Relaxed structures from a DFT study of Se on O's site in Sc2O3 (Ia-3)

They can include metastable forms and reference structures, such as a clean host or a free molecule. Learned potentials proposed many of the starting structures, and made any amorphous part.

A periodic cell (O95Sc64Se, charge +6), relaxed in r2SCAN:
160
Lattice="-9.8336 -9.8336 0 -9.8336 0 -9.8336 0 -9.8336 -9.8336" pbc="T T T"
Sc -14.767 -14.749 -19.643
O -11.228 -11.129 -18.792
O -13.831 -13.358 -18.371
O -16.055 -15.694 -18.258
Sc -11.991 -9.912 -17.304
Sc -12.678 -14.77 -17.206
Sc -14.787 -12.284 -16.866
Sc -9.921 -7.195 -16.914
O -10.807 -11.296 -16.162
O -13.464 -10.767 -16.162
O -15.796 -18.273 -16.094
O -16.045 -13.799 -16.128
O -13.848 -16.147 -16.028
O -18.308 -16.118 -15.711
O -13.346 -13.454 -15.692
Sc -8.882 -11.014 -15.663
O -11.281 -8.552 -15.541
O -8.907 -8.976 -15.077
Sc -17.015 -17.405 -14.798
Sc -9.865 -14.749 -14.755
Sc -12.318 -11.965 -14.837
Sc -12.312 -16.857 -14.746
Sc -14.725 -14.699 -14.734
Sc -17.216 -12.604 -14.73
Sc -4.949 -9.85 -14.704
Se -10.392 -8.938 -14.125
O -13.437 -18.384 -13.816
O -16.123 -15.981 -13.805
O -11.17 -13.331 -13.779
O -13.32 -8.5 -13.807
O -8.319 -11.272 -13.724
O -10.956 -10.483 -13.654
O -10.775 -16.092 -13.469
O -15.685 -13.321 -13.461
O -13.683 -11.212 -13.467
O -10.718 -6.349 -13.462
O -6.352 -8.823 -13.376
O -13.46 -15.679 -13.341
O -8.508 -13.899 -13.337
O -18.392 -13.791 -13.342
Sc -14.736 -17.175 -12.606
Sc -9.71 -12.417 -12.587
Sc -16.865 -14.706 -12.289
Sc -11.945 -14.732 -12.278
Sc -2.821 -9.826 -12.271
Sc -11.952 -4.861 -12.272
Sc -7.614 -9.974 -12.211
Sc -12.712 -9.785 -12.235
Sc -14.707 -12.292 -11.975
Sc -9.837 -17.185 -11.939
Sc -4.895 -12.307 -11.894
Sc -9.939 -7.254 -11.798
O -16.014 -10.786 -11.258
O -11.14 -8.907 -11.255
O -11.121 -18.718 -11.17
O -8.544 -15.688 -11.192
O -13.453 -13.795 -11.22
O -6.184 -10.794 -11.193
O -8.567 -5.826 -11.232
O -10.757 -13.348 -11.109
O -8.881 -11.249 -11.097
O -13.809 -8.447 -11.132
O -3.988 -8.426 -11.113
O -5.876 -6.284 -11.129
O -10.781 -3.515 -11.111
O -18.724 -11.209 -11.005
O -8.458 -8.527 -11.016
O -11.241 -16.024 -10.77
O -16.133 -13.452 -10.785
O -13.332 -11.109 -10.786
O -3.533 -11.118 -10.763
O -6.312 -13.469 -10.743
O -11.251 -6.191 -10.743
Sc -17.15 -11.991 -9.914
Sc -14.713 -9.838 -9.893
Sc -7.37 -7.023 -9.866
Sc -12.348 -2.826 -9.862
Sc -9.842 -19.593 -9.819
Sc -7.381 -16.846 -9.83
Sc -14.736 -14.756 -9.849
Sc -9.849 -14.733 -9.828
Sc -12.284 -12.631 -9.823
Sc -7.375 -11.969 -9.764
Sc -9.842 -9.854 -9.822
Sc -4.918 -9.822 -9.802
Sc -12.313 -7.739 -9.788
Sc -2.488 -7.695 -9.833
Sc -9.825 -4.914 -9.845
O -16.097 -8.538 -8.973
O -8.45 -13.464 -8.863
O -11.228 -11.107 -8.893
O -6.352 -8.538 -8.916
O -13.369 -6.217 -8.891
O -3.545 -6.195 -8.887
O -8.462 -3.579 -8.9
O -15.674 -11.255 -8.595
O -10.771 -8.436 -8.558
O -8.892 -6.298 -8.568
O -8.922 -16.136 -8.528
O -13.831 -13.341 -8.542
O -5.868 -11.21 -8.526
O -6.228 -5.836 -8.459
O -11.172 -4.038 -8.486
O -11.137 -13.804 -8.43
O -8.563 -10.759 -8.43
O -13.479 -8.904 -8.439
O -3.645 -8.891 -8.435
O -0.984 -8.439 -8.434
O -8.622 -0.751 -7.956
Sc -9.969 -2.572 -7.91
Sc -14.733 -7.34 -7.753
Sc -9.856 -12.277 -7.699
Sc -4.956 -7.37 -7.733
Sc -16.624 -9.862 -7.554
Sc -7.713 -14.715 -7.37
Sc -11.963 -9.827 -7.356
Sc -7.051 -9.813 -7.355
Sc -7.71 -4.911 -7.403
Sc -2.837 -4.885 -7.404
Sc -9.846 -7.358 -7.03
Sc -4.91 -2.505 -7.025
O -13.567 -10.757 -6.297
O -8.564 -8.857 -6.296
O -1.329 -5.854 -6.3
O -11.141 -5.825 -6.302
O -6.189 -4.01 -6.28
O -8.901 -13.365 -6.182
O -10.82 -11.218 -6.187
O -5.859 -8.427 -6.202
O -4.006 -6.296 -6.212
O -8.863 -3.284 -6.171
O -11.248 -8.528 -5.854
O -8.446 -6.123 -5.872
O -3.532 -3.622 -5.857
O -6.546 -1.289 -5.877
O -6.312 -11.098 -5.833
Sc -9.828 -14.688 -4.89
Sc -12.317 -11.929 -4.902
Sc -9.85 -9.811 -4.901
Sc -4.924 -9.816 -4.931
Sc -7.393 -7.702 -4.912
Sc -2.599 -6.877 -4.887
Sc -4.903 -4.944 -4.912
Sc -7.198 -3.017 -4.771
O -6.304 -6.208 -3.965
O -1.406 -3.627 -3.968
O -8.462 -11.101 -3.924
O -8.899 -8.418 -3.613
O -5.758 -3.603 -3.554
O -4.043 -1.374 -3.615
O -11.152 -10.763 -3.502
O -6.196 -8.893 -3.522
O -3.626 -5.828 -3.503
Sc -9.851 -12.254 -2.775
Sc -4.949 -7.375 -2.801
Sc -7.722 -9.806 -2.446
Sc -6.994 -4.979 -2.386
O -3.63 -3.991 -1.379
O -5.847 -6.333 -1.264
O -8.454 -8.533 -0.901

A periodic cell (O47Sc32Se, charge +6), relaxed in r2SCAN with forces of up to 0.22 eV/Å left:
80
Lattice="0 0 -9.8336 0 9.8336 0 9.8336 0 0" pbc="T T T"
Sc 7.401 2.074 -9.803
Sc 4.922 4.911 -9.789
Sc 9.756 4.878 -9.795
Sc 7.323 6.972 -9.774
Sc 2.436 7.718 -9.761
Sc 4.933 9.775 -9.814
Sc 9.643 9.676 -9.693
Sc 2.539 2.897 -9.648
O 3.441 1.231 -8.952
O 1.272 6.257 -8.936
O 6.306 3.57 -8.849
O 8.357 8.495 -8.803
O 8.924 1.356 -8.479
O 0.899 3.548 -8.517
O 5.809 6.261 -8.495
O 3.944 8.409 -8.493
O 6.228 0.854 -8.44
O 8.503 5.801 -8.39
O 1.223 8.939 -8.332
O 3.595 3.9 -8.209
Sc 5.04 2.326 -7.823
Sc 9.746 7.345 -7.661
Sc 1.944 5.071 -7.477
Sc 2.82 9.74 -7.358
Sc 6.976 4.886 -7.337
Sc 7.7 9.809 -7.292
Sc 9.776 2.506 -6.98
Sc 4.896 7.321 -6.99
O 8.477 3.911 -6.282
O 6.172 8.858 -6.294
O 3.909 1.446 -6.212
O 0.905 6.313 -6.184
O 5.663 3.537 -6.114
O 3.614 5.633 -6.135
O 8.834 8.402 -6.132
O 1.406 0.786 -5.873
Sc 3.5 3.513 -5.871
O 1.414 3.665 -5.95
O 8.477 1.248 -5.781
O 6.33 6.218 -5.833
O 3.51 8.467 -5.821
Sc 7.32 2.753 -4.89
Sc 9.797 4.907 -4.9
Sc 2.435 6.932 -4.872
Sc 7.345 7.691 -4.853
Sc 4.965 9.741 -4.938
Sc 9.646 9.66 -4.815
Se 2.221 1.66 -4.602
Sc 5.176 5.197 -4.556
O 1.318 8.409 -3.954
O 6.217 1.256 -3.938
O 3.699 3.733 -3.899
O 8.404 6.16 -3.931
O 8.886 3.47 -3.654
O 3.432 0.805 -3.645
O 5.818 8.413 -3.587
O 1.243 5.749 -3.458
O 3.914 6.373 -3.494
O 0.981 1.225 -3.396
O 6.275 3.921 -3.417
O 8.502 8.815 -3.416
Sc 4.979 2.496 -2.715
Sc 9.77 7.266 -2.737
Sc 2.118 9.433 -2.49
Sc 2.767 4.884 -2.359
Sc 7.721 4.922 -2.384
Sc 7.002 9.799 -2.404
Sc 9.661 2.541 -2.132
Sc 4.914 7.359 -2.006
O 6.171 5.814 -1.351
O 3.623 8.865 -1.353
O 8.647 0.926 -1.345
O 1.294 3.691 -1.337
O 5.873 1.364 -1.246
O 3.972 3.495 -1.185
O 8.869 6.287 -1.218
O 0.909 8.514 -1.207
O 8.395 3.615 -0.924
O 6.311 8.52 -0.895
O 3.472 6.166 -0.831

A periodic cell (O47Sc32Se, charge +6), relaxed in r2SCAN with forces of up to 0.19 eV/Å left:
80
Lattice="0 0 -9.8336 0 9.8336 0 9.8336 0 0" pbc="T T T"
Sc 2.429 2.792 -9.766
Sc 4.88 4.88 -9.793
Sc 9.753 4.907 -9.801
Sc 7.31 6.983 -9.765
Sc 2.445 7.664 -9.805
Sc 4.95 9.765 -9.772
Sc 9.773 9.804 -9.832
O 1.268 6.247 -8.958
O 6.287 3.566 -8.86
O 8.418 8.522 -8.908
O 3.52 1.234 -8.812
O 8.899 1.361 -8.546
O 0.875 3.555 -8.544
O 5.79 6.25 -8.497
O 3.934 8.365 -8.489
O 1.246 8.891 -8.455
O 6.212 0.882 -8.44
O 8.484 5.825 -8.382
O 3.565 3.888 -8.215
Sc 5.024 2.388 -7.838
Sc 9.758 7.37 -7.738
Sc 1.938 5.053 -7.521
Sc 2.753 9.702 -7.44
Sc 7.675 9.782 -7.43
Sc 6.984 4.887 -7.349
Sc 9.77 2.505 -7.039
Sc 4.9 7.321 -7.001
O 8.473 3.945 -6.255
O 6.155 8.851 -6.301
O 1.208 0.863 -6.215
O 0.925 6.358 -6.205
O 8.808 8.388 -6.206
O 5.597 3.465 -6.103
O 3.599 5.65 -6.13
O 1.409 3.686 -5.95
O 8.339 1.273 -5.912
O 3.629 1.378 -5.939
Sc 3.409 3.543 -5.824
O 6.32 6.185 -5.844
O 3.478 8.5 -5.809
Sc 9.485 9.768 -5.019
Sc 7.336 2.754 -4.878
Sc 9.815 4.904 -4.898
Sc 2.504 6.935 -4.949
Sc 7.368 7.641 -4.883
Sc 5.006 9.68 -4.848
Se 2.24 1.27 -4.724
Sc 5.18 5.161 -4.556
O 1.522 9.576 -4.073
O 6.263 1.226 -3.949
O 3.646 3.748 -3.907
O 8.382 6.107 -3.922
O 9.013 3.356 -3.653
O 5.883 8.356 -3.59
O 3.587 0.881 -3.489
O 1.269 6.026 -3.511
O 3.948 6.394 -3.533
O 8.577 8.823 -3.503
O 6.284 3.891 -3.429
Sc 4.927 2.458 -2.731
Sc 9.704 7.278 -2.666
Sc 2.757 4.946 -2.372
Sc 7.712 4.875 -2.377
Sc 7.015 9.797 -2.406
Sc 2.243 9.788 -2.116
Sc 9.755 2.542 -1.978
Sc 4.943 7.336 -2.005
O 8.544 0.928 -1.411
O 1.243 4.011 -1.357
O 5.824 1.337 -1.257
O 6.17 5.778 -1.349
O 0.979 8.414 -1.347
O 3.688 8.83 -1.286
O 3.918 3.484 -1.213
O 8.816 6.287 -1.226
O 1.373 1.323 -0.991
O 8.412 3.595 -0.906
O 3.509 6.16 -0.858
O 6.32 8.51 -0.898
Sc 7.37 2.054 -0.004

A periodic cell (O47Sc32Se, charge +6), relaxed in HSE06:
80
Lattice="0 0 -9.8336 0 9.8336 0 9.8336 0 0" pbc="T T T"
Sc 0.014 0.012 -9.786
Sc 7.362 2.107 -9.778
Sc 0.004 4.92 -9.815
Sc 4.91 4.926 -9.807
Sc 7.351 6.967 -9.829
Sc 2.476 7.673 -9.776
Sc 4.882 9.831 -9.789
O 8.44 8.53 -8.958
O 3.516 1.325 -8.935
O 6.303 3.621 -8.902
O 1.36 6.204 -8.869
O 6.197 0.935 -8.461
O 0.956 3.513 -8.535
O 8.499 5.798 -8.48
O 5.834 6.296 -8.524
O 3.94 8.469 -8.512
O 8.876 1.365 -8.439
O 3.617 3.988 -8.435
O 1.219 8.93 -8.138
Sc 4.952 2.5 -7.768
Sc 9.727 7.26 -7.845
Sc 2.913 0.091 -7.468
Sc 7.664 9.739 -7.471
Sc 6.999 4.925 -7.413
Sc 2.159 4.958 -7.396
Sc 4.892 7.335 -7.061
Sc 0.092 2.521 -7.029
O 8.579 3.995 -6.308
O 3.634 5.869 -6.261
O 8.797 8.376 -6.296
O 6.118 8.884 -6.282
O 1.391 1.015 -6.16
O 4.102 1.379 -6.227
O 5.844 3.56 -6.214
O 0.956 6.583 -6.135
O 1.439 3.722 -5.863
O 6.305 6.199 -5.857
O 3.329 8.582 -5.832
Sc 0.813 8.955 -5.801
O 8.531 1.199 -5.717
Sc 2.709 2.247 -5.081
Sc 7.352 3.1 -4.974
Sc 7.296 7.688 -4.968
Sc 4.926 4.947 -4.894
Sc 0.04 5.007 -4.916
Sc 4.764 9.684 -4.937
Sc 2.57 6.922 -4.816
Se 8.717 0.862 -4.048
O 3.554 3.676 -3.936
O 8.47 6.296 -3.935
O 1.398 8.589 -3.915
O 7.076 1.312 -3.793
O 8.514 9.048 -3.67
O 3.59 1.02 -3.569
O 9.003 3.531 -3.644
O 4.034 6.295 -3.574
O 5.857 8.538 -3.561
O 6.225 3.946 -3.524
O 1.313 5.882 -3.485
Sc 4.848 2.559 -2.692
Sc 0.078 7.327 -2.737
Sc 2.805 4.935 -2.401
Sc 7.726 4.975 -2.43
Sc 2.227 9.733 -2.353
Sc 6.918 9.713 -2.157
Sc 4.915 7.331 -2.058
Sc 9.761 2.61 -1.96
O 1.277 4.009 -1.357
O 6.212 5.835 -1.382
O 3.641 8.862 -1.354
O 8.541 0.897 -1.35
O 5.819 1.339 -1.315
O 3.96 3.548 -1.267
O 8.903 6.311 -1.281
O 0.976 8.443 -1.192
O 1.378 1.322 -1.139
O 8.431 3.632 -0.917
O 3.52 6.212 -0.9
O 6.229 8.475 -0.808
Sc 2.449 2.831 -0.004

A periodic cell (O47Sc32Se, charge +5, net moment 1 μB), relaxed in HSE06 with forces of up to 0.16 eV/Å left:
80
Lattice="0 0 -9.8336 0 9.8336 0 9.8336 0 0" pbc="T T T"
Sc 4.953 0.007 -9.814
Sc 9.829 0.02 -9.798
Sc 7.356 2.112 -9.767
Sc 0.005 4.912 -9.819
Sc 4.919 4.927 -9.811
Sc 7.339 7.013 -9.831
Sc 2.489 7.683 -9.77
O 3.554 1.336 -8.971
O 6.308 3.633 -8.873
O 1.363 6.206 -8.87
O 8.442 8.535 -8.917
O 0.955 3.524 -8.528
O 8.504 5.796 -8.463
O 5.841 6.314 -8.514
O 3.987 8.482 -8.526
O 6.214 0.94 -8.427
O 8.881 1.359 -8.413
O 3.616 3.996 -8.434
O 1.268 8.908 -8.163
Sc 4.954 2.517 -7.755
Sc 9.721 7.253 -7.839
Sc 2.964 0.112 -7.506
Sc 7.016 4.905 -7.364
Sc 2.154 4.96 -7.382
Sc 7.686 9.75 -7.433
Sc 0.06 2.545 -7.039
Sc 4.904 7.357 -7.039
O 4.057 1.402 -6.253
O 8.542 3.928 -6.26
O 3.653 5.861 -6.252
O 8.876 8.424 -6.252
O 6.14 8.893 -6.286
O 1.345 1.017 -6.193
O 5.849 3.55 -6.182
O 0.981 6.551 -6.153
O 1.407 3.725 -5.853
O 6.324 6.217 -5.852
O 3.284 8.584 -5.857
Sc 1.001 8.86 -5.889
O 8.419 1.207 -5.574
Sc 2.68 2.255 -5.089
Sc 7.31 7.705 -4.958
Sc 4.966 4.94 -4.882
Sc 9.826 4.968 -4.905
Sc 4.881 9.825 -4.88
Sc 7.271 2.909 -4.844
Sc 2.608 6.89 -4.794
Se 9.33 0.585 -4.277
O 6.207 1.323 -3.952
O 3.563 3.677 -3.963
O 8.477 6.302 -3.922
O 1.372 8.551 -3.9
O 3.421 1.019 -3.585
O 8.97 3.509 -3.609
O 4.049 6.28 -3.554
O 5.864 8.471 -3.604
O 8.474 9.116 -3.603
O 6.233 4.001 -3.486
O 1.313 5.857 -3.489
Sc 4.869 2.498 -2.779
Sc 0.08 7.294 -2.723
Sc 6.885 0.072 -2.355
Sc 2.826 4.92 -2.391
Sc 7.726 4.973 -2.416
Sc 2.223 9.724 -2.336
Sc 4.956 7.359 -2.067
Sc 9.721 2.581 -1.957
O 1.273 3.997 -1.362
O 6.224 5.864 -1.36
O 3.666 8.874 -1.355
O 8.515 0.936 -1.332
O 5.823 1.419 -1.258
O 3.96 3.555 -1.274
O 8.905 6.312 -1.258
O 0.969 8.433 -1.179
O 1.358 1.304 -1.117
O 8.423 3.642 -0.896
O 3.534 6.224 -0.892
O 6.306 8.556 -0.917
Sc 2.462 2.833 -0.022

A periodic cell (O47Sc32Se, charge +4), relaxed in HSE06 with forces of up to 0.13 eV/Å left:
80
Lattice="0 0 -9.8336 0 9.8336 0 9.8336 0 0" pbc="T T T"
Sc 4.958 0.004 -9.816
Sc 9.82 0.011 -9.793
Sc 7.357 2.109 -9.763
Sc 0.002 4.91 -9.822
Sc 4.915 4.929 -9.809
Sc 7.346 7.016 -9.83
Sc 2.486 7.686 -9.764
O 3.555 1.328 -8.971
O 6.308 3.642 -8.872
O 1.37 6.202 -8.873
O 8.438 8.536 -8.907
O 0.949 3.524 -8.528
O 8.51 5.805 -8.463
O 5.843 6.317 -8.514
O 3.992 8.471 -8.531
O 6.215 0.937 -8.425
O 8.885 1.367 -8.415
O 3.613 3.992 -8.429
O 1.26 8.908 -8.186
Sc 4.961 2.516 -7.758
Sc 9.741 7.266 -7.828
Sc 2.955 0.098 -7.499
Sc 7.019 4.914 -7.358
Sc 2.146 4.963 -7.381
Sc 7.697 9.765 -7.405
Sc 0.054 2.533 -7.027
Sc 4.902 7.359 -7.033
O 1.409 1.045 -6.291
O 4.079 1.403 -6.257
O 8.542 3.944 -6.263
O 3.656 5.858 -6.262
O 8.868 8.401 -6.258
O 6.141 8.895 -6.283
O 5.857 3.55 -6.179
O 0.97 6.541 -6.147
O 3.293 8.594 -5.852
O 1.41 3.722 -5.849
O 6.327 6.224 -5.846
Sc 0.951 8.956 -5.795
O 8.404 1.228 -5.617
Sc 2.687 2.252 -5.108
Sc 4.971 4.944 -4.881
Sc 9.827 4.975 -4.902
Sc 7.324 7.72 -4.944
Sc 4.878 9.822 -4.886
Sc 7.299 2.894 -4.843
Sc 2.59 6.892 -4.802
Se 9.336 0.585 -4.271
O 6.196 1.32 -3.95
O 3.565 3.674 -3.974
O 8.472 6.305 -3.926
O 1.463 8.488 -3.87
O 3.409 1.019 -3.594
O 8.949 3.578 -3.597
O 4.042 6.276 -3.557
O 5.852 8.472 -3.604
O 8.489 9.063 -3.55
O 6.226 3.995 -3.483
O 1.308 5.841 -3.489
Sc 4.872 2.498 -2.778
Sc 0.072 7.314 -2.738
Sc 6.905 0.069 -2.37
Sc 2.816 4.909 -2.398
Sc 7.726 4.977 -2.427
Sc 2.216 9.719 -2.34
Sc 4.95 7.359 -2.069
Sc 9.696 2.545 -2.001
O 1.258 3.976 -1.369
O 6.216 5.865 -1.357
O 3.661 8.879 -1.355
O 8.498 0.934 -1.288
O 5.822 1.418 -1.258
O 3.956 3.552 -1.272
O 8.908 6.312 -1.264
O 0.968 8.43 -1.179
O 1.347 1.301 -1.117
O 8.424 3.632 -0.908
O 3.525 6.221 -0.897
O 6.307 8.555 -0.925
Sc 2.453 2.826 -0.024

A periodic cell (O47Sc32Se, charge +3, net moment 1 μB), relaxed in HSE06:
80
Lattice="0 0 -9.8336 0 9.8336 0 9.8336 0 0" pbc="T T T"
Sc 4.948 0.011 -9.824
Sc 9.808 0.009 -9.792
Sc 7.361 2.11 -9.773
Sc 0.001 4.903 -9.815
Sc 4.92 4.931 -9.811
Sc 2.486 7.691 -9.768
O 3.55 1.328 -8.958
O 6.311 3.651 -8.876
O 1.37 6.207 -8.874
O 8.441 8.538 -8.901
O 8.909 1.391 -8.501
O 0.951 3.532 -8.531
O 8.512 5.818 -8.469
O 5.845 6.328 -8.517
O 3.989 8.473 -8.534
O 6.21 0.946 -8.437
O 3.618 3.995 -8.432
O 1.252 8.914 -8.19
Sc 4.966 2.517 -7.755
Sc 9.748 7.281 -7.816
Sc 2.938 0.085 -7.484
Sc 7.022 4.929 -7.356
Sc 2.138 4.955 -7.382
Sc 7.7 9.825 -7.375
Sc 0.005 2.514 -7.013
Sc 4.909 7.37 -7.027
O 1.403 1.042 -6.284
O 4.069 1.411 -6.255
O 8.552 4.025 -6.267
O 3.664 5.854 -6.272
O 6.146 8.9 -6.279
O 5.866 3.557 -6.19
O 8.85 8.393 -6.238
O 0.967 6.524 -6.15
O 8.359 1.376 -5.928
O 1.41 3.711 -5.856
O 3.319 8.594 -5.852
O 6.329 6.238 -5.838
Sc 0.863 9.027 -5.717
Sc 2.666 2.243 -5.101
Sc 7.344 2.845 -4.885
Sc 4.987 4.935 -4.883
Sc 0 4.969 -4.903
Sc 7.343 7.718 -4.919
Sc 4.881 9.822 -4.894
Sc 2.585 6.894 -4.822
Se 9.23 0.59 -4.077
O 6.176 1.309 -3.964
O 3.569 3.671 -3.981
O 8.47 6.268 -3.929
O 1.486 8.456 -3.877
O 3.406 1.016 -3.591
O 8.97 3.555 -3.607
O 4.049 6.277 -3.565
O 5.865 8.473 -3.604
O 6.236 3.977 -3.494
O 1.327 5.822 -3.496
O 8.575 8.9 -3.339
Sc 4.88 2.494 -2.792
Sc 0.08 7.292 -2.719
Sc 6.923 0.065 -2.38
Sc 2.825 4.904 -2.406
Sc 7.726 4.956 -2.438
Sc 2.185 9.726 -2.36
Sc 4.947 7.365 -2.072
Sc 9.707 2.526 -1.996
O 1.266 3.975 -1.37
O 6.218 5.866 -1.365
O 3.651 8.888 -1.366
O 8.488 0.936 -1.275
O 5.821 1.415 -1.271
O 3.964 3.55 -1.273
O 8.907 6.294 -1.26
O 0.978 8.42 -1.179
O 1.355 1.299 -1.09
O 8.424 3.629 -0.918
O 3.527 6.224 -0.901
O 6.297 8.557 -0.923
Sc 2.45 2.827 -0.016
Sc 7.356 7.025 0

A periodic cell (O47Sc32Se, charge +2), relaxed in HSE06 with forces of up to 0.19 eV/Å left:
80
Lattice="0 0 -9.8336 0 9.8336 0 9.8336 0 0" pbc="T T T"
Sc 7.306 2.078 -9.795
Sc 2.52 2.833 -9.796
Sc 4.927 4.924 -9.825
Sc 0.019 5.008 -9.772
Sc 7.366 7.037 -9.812
Sc 2.478 7.708 -9.813
Sc 9.821 9.769 -9.786
O 3.554 1.294 -8.902
O 6.301 3.62 -8.874
O 1.4 6.232 -8.874
O 8.444 8.529 -8.885
O 8.901 1.396 -8.56
O 0.932 3.528 -8.566
O 3.988 8.431 -8.555
O 6.204 0.922 -8.46
O 5.87 6.294 -8.539
O 3.645 3.981 -8.436
O 8.553 5.866 -8.406
O 1.292 8.877 -8.423
Sc 4.951 2.459 -7.763
Sc 0.003 7.366 -7.731
Sc 7.042 4.91 -7.365
Sc 2.158 4.964 -7.4
Sc 2.835 9.815 -7.397
Sc 7.677 9.807 -7.398
Sc 0.022 2.445 -7.046
Sc 4.926 7.368 -7.031
O 1.351 0.946 -6.323
O 4.088 1.349 -6.269
O 3.653 5.867 -6.281
O 6.192 8.875 -6.287
O 5.856 3.518 -6.201
O 8.564 3.943 -6.245
O 0.963 6.353 -6.192
O 8.831 8.361 -6.24
O 1.468 3.702 -5.959
O 8.411 1.22 -5.926
O 6.331 6.196 -5.866
O 3.525 8.538 -5.866
Sc 2.716 2.285 -5.159
Sc 9.791 9.655 -5.094
Sc 7.313 2.736 -4.982
Sc 0.061 4.993 -4.981
Sc 4.979 4.962 -4.894
Sc 2.502 7.045 -4.9
Sc 7.341 7.69 -4.898
Sc 4.898 9.789 -4.91
O 6.255 1.267 -3.978
O 3.624 3.675 -4.001
O 8.46 6.125 -3.955
O 1.39 8.643 -3.956
Se 0.538 2.017 -3.822
O 3.466 1.01 -3.594
O 9.079 3.278 -3.601
O 3.994 6.318 -3.608
O 5.852 8.434 -3.613
O 8.543 8.857 -3.569
O 6.324 3.936 -3.53
O 1.305 5.883 -3.534
Sc 4.92 2.462 -2.808
Sc 0.002 7.381 -2.796
Sc 7.036 9.827 -2.46
Sc 2.815 4.919 -2.448
Sc 7.697 4.963 -2.382
Sc 2.17 9.776 -2.356
Sc 4.931 7.366 -2.096
Sc 9.794 2.512 -1.55
O 6.215 5.856 -1.391
O 3.638 8.89 -1.397
O 8.508 0.92 -1.307
O 5.834 1.375 -1.3
O 3.989 3.539 -1.298
O 1.305 4.044 -1.296
O 8.886 6.343 -1.27
O 0.965 8.424 -1.272
O 1.417 1.26 -0.872
O 3.541 6.208 -0.931
O 6.311 8.538 -0.939
O 8.371 3.707 -0.839
Sc 4.926 9.822 -0.002

A periodic cell (O47Sc32Se), relaxed in HSE06 with forces of up to 0.21 eV/Å left:
80
Lattice="0 0 -9.8336 0 9.8336 0 9.8336 0 0" pbc="T T T"
Sc 7.323 2.089 -9.799
Sc 2.458 2.819 -9.81
Sc 9.824 4.987 -9.78
Sc 7.356 7.03 -9.828
Sc 0 9.823 -9.825
O 3.548 1.285 -8.922
O 6.282 3.619 -8.871
O 1.389 6.223 -8.894
O 8.449 8.534 -8.919
O 8.887 1.392 -8.557
O 3.994 8.414 -8.576
O 6.199 0.921 -8.47
O 0.911 3.538 -8.548
O 5.859 6.281 -8.535
O 1.3 8.863 -8.462
O 3.622 3.968 -8.438
O 8.533 5.867 -8.413
Sc 4.943 2.458 -7.761
Sc 0.003 7.353 -7.749
Sc 2.113 4.937 -7.387
Sc 7.032 4.894 -7.353
Sc 2.85 9.796 -7.425
Sc 7.691 9.815 -7.412
Sc 0.017 2.427 -7.025
Sc 4.918 7.354 -7.032
O 1.346 0.913 -6.44
O 4.092 1.317 -6.287
O 8.566 3.943 -6.256
O 3.64 5.845 -6.309
O 8.827 8.354 -6.28
O 6.199 8.86 -6.323
O 5.871 3.505 -6.195
O 0.939 6.314 -6.199
O 8.41 1.219 -5.939
O 1.464 3.659 -5.943
O 6.314 6.186 -5.861
O 3.533 8.517 -5.873
Sc 2.693 2.209 -5.14
Sc 0.004 9.637 -5.125
Sc 7.41 2.783 -4.877
Sc 0.021 4.88 -4.874
Sc 4.952 4.919 -4.906
Sc 2.478 6.995 -4.922
Sc 7.36 7.701 -4.921
Sc 4.939 9.794 -4.919
O 6.327 1.274 -3.971
O 3.574 3.639 -4.009
O 8.461 6.224 -3.989
O 1.405 8.52 -4
Se 0.742 1.698 -3.774
O 3.658 0.932 -3.584
O 3.983 6.296 -3.62
O 5.87 8.423 -3.627
O 8.555 8.878 -3.588
O 8.79 3.641 -3.499
O 6.19 3.975 -3.516
O 1.3 5.843 -3.522
Sc 4.922 2.445 -2.818
Sc 0.001 7.379 -2.824
Sc 7.059 0 -2.475
Sc 2.805 4.894 -2.458
Sc 7.694 4.972 -2.454
Sc 2.145 9.8 -2.455
Sc 4.917 7.365 -2.109
Sc 9.709 2.607 -1.753
O 6.173 5.874 -1.372
O 3.637 8.883 -1.403
O 8.495 0.956 -1.322
O 5.841 1.382 -1.3
O 3.962 3.518 -1.299
O 1.279 4.056 -1.299
O 8.876 6.35 -1.283
O 0.957 8.453 -1.31
O 6.313 8.544 -0.954
O 1.369 1.307 -0.881
O 3.516 6.198 -0.944
O 8.342 3.726 -0.805
Sc 4.907 4.918 0.001
Sc 2.46 7.719 -0.017
Sc 4.92 9.826 -0.031
